zinc-blende GaP (F-43m), -0.75% biaxial strain in the (001) plane by rSCAN → electron effective mass 0.31 mₑ; vs experiment: unstrained GaP (zincblende, F-43m): electron mass 0.35 m_e (X minimum)
B1 lithium chloride by GW (G₀W₀@PBE) → calculated Eg^dir 9.168 eV; vs experiment: band gap 9.4 eV
zinc-blende ZnSe, -2.4% uniaxial strain along [001] by PBEsol → mass density 5.405 g/cc, nearest-neighbor distance averaged over all atoms 2.434 Å, shortest center-to-vertex distance in the Zn coordination polyhedron 2.434 Å, largest Zn–ligand distance in the first coordination shell 2.434 Å, average strain perpendicular to the loading direction 0.921 %; vs experiment: unstrained ZnSe (F-43m): density 5.26 g/cm³ (theoretical density)
α-lithium magnesium nitride (F-43m) by PBEsol (remark: without LO-TO splitting) → ω_max(Γ) 492 cm-1